PBEsol0 predicts that tetragonal Sr2Ca2Sb2Se (I4/mmm, No. 139) (lattice parameters set to Sr2Ca2Sb2S values) has a theoretical direct gap E_g,dir of 2.258 eV. DFT-r2SCAN predicts that orthorhombic SnPb2TeO4Br2 (Amm2, No. 38) (+1.2% isotropic strain within the (100) plane) has a theoretical direct gap E_g,dir of 2.011 eV. WC predicts that orthorhombic Al2AsSb (Aem2, No. 39) (lattice parameters set to Ga2AsSb values) has a theoretical direct gap E_g,dir of 1.011 eV. DFT-HSE06 predicts that Ag3TlGa2Te6 (I-4) has a theoretical direct gap E_g,dir of 0.706 eV. DFT-HSE06 predicts that Pb2In2S3Po2 (P-3m1) (+0.8% biaxial strain in the (0001) plane) has a theoretical direct gap E_g,dir of 0.322 eV. DFT-PBEsol gives trigonal MgCd3Zn2S6 (P3m1, No. 156) a theoretical direct gap E_g,dir of 1.368 eV. HSEsol gives orthorhombic Ga4Al3P2As5 (Imm2, No. 44) a theoretical direct gap E_g,dir of 1.986 eV. HSE06@PBE gives hexagonal lanthanum fluoride selenide (P63/mmc, No. 194) (+1% isotropic strain within the (0001) plane) a theoretical direct gap E_g,dir of 2.768 eV. When unstrained LaSeF (P63/mmc) is measured, the band gap is 2.81 eV (powder, diffuse reflectance). DFT-HSE06 gives hexagonal RbYbS2 (P63/mmc, No. 194) (remark: 4f levels left out) a theoretical direct gap E_g,dir of 4.181 eV. HSE06+D3(BJ) predicts that triclinic C14H12N2S4 (P-1, No. 2) has a theoretical direct gap E_g,dir of 1.606 eV and a directional harmonic mean hole mass ⟨1/m_h*⟩⁻¹ of 3.973 m_e. DD-RSH-CAM gives rhombohedral Pb2GeBr6 (R-3m, No. 166) a theoretical direct gap E_g,dir of 3.496 eV. mBJ gives monoclinic zirconium titanate (P2/c, No. 13) (-2% isotropic strain within the (010) plane) a theoretical direct gap E_g,dir of 4.338 eV. Experimentally, unstrained ZrTiO4 (alloy, Pbcn) has a band gap of 3.65 eV (diffuse reflectance at room temperature). HSE06+D3(BJ) gives triclinic C5H13N3O3 (P-1, No. 2) (-1% isotropic strain within the (001) plane) a theoretical direct gap E_g,dir of 5.809 eV, an E_strained − E_unstrained of 0.257 meV atom⁻¹ and an average of the two in-plane principal stresses (tension taken as positive) of -0.411 GPa. DFT-PBEsol predicts that CaHfPb2O6 (F-43m) has a theoretical direct gap E_g,dir of 2.679 eV. HSE06+D3 predicts that C14H12O8S4 (P-1) (+1% biaxial strain in the (001) plane) has a theoretical direct gap E_g,dir of 1.780 eV. DFT-r2SCAN predicts that monoclinic W3CrO12 (Cm, No. 8) (external pressure of 20 GPa) has a theoretical direct gap E_g,dir of 1.335 eV. ωB97X gives Sn3Br4I2 (P-3m1) (-2% biaxial strain in the (0001) plane) a theoretical direct gap E_g,dir of 6.450 eV. MVS predicts that triclinic C8H16N2O8S2 (P-1, No. 2) (external pressure of 1.5 GPa) has a theoretical direct gap E_g,dir of 3.858 eV. WC gives GeO2 (I4/m) a theoretical direct gap E_g,dir of 2.816 eV. Experiment gives GeO2 (rutile, P42/mnm) a band gap of 4.68 eV. PBE0@PBE gives orthorhombic KLaHf2O6 (Amm2, No. 38) (starting from the Amm2 structure) a theoretical direct gap E_g,dir of 6.375 eV. DFT-r2SCAN predicts that orthorhombic CsTlCu2Br4 (I222, No. 23) (lattice parameters set to CsTlCu2Cl4 values) has a theoretical direct gap E_g,dir of 2.879 eV. GLLB-SC gives orthorhombic Pb2Zn2S3Te (Amm2, No. 38) (lattice parameters set to Pb2Cd2S3Te values) a theoretical direct gap E_g,dir of 2.077 eV. DFT-HSE06 predicts that monoclinic BaGe3Te4 (Pm, No. 6) ((100) biaxial strain, ε_∥ = +1.5%, ε_⊥ = 0) has a theoretical direct gap E_g,dir of 0.914 eV. TASK predicts that tetragonal Pb4HgS3Se2 (I4/mmm, No. 139) has a theoretical direct gap E_g,dir of 1.596 eV.